{"formula": "lithium orthotantalate (Li3TaO4)", "sg": "Pmn2_1, orthorhombic", "case": "5 GPa", "xc": "HSE06", "calculated direct band gap [eV]": 5.686, "experimental value": "Li3TaO4 (alloy, Fm-3m) at ambient pressure: smallest direct gap 4.95 eV (diffuse reflectance)"}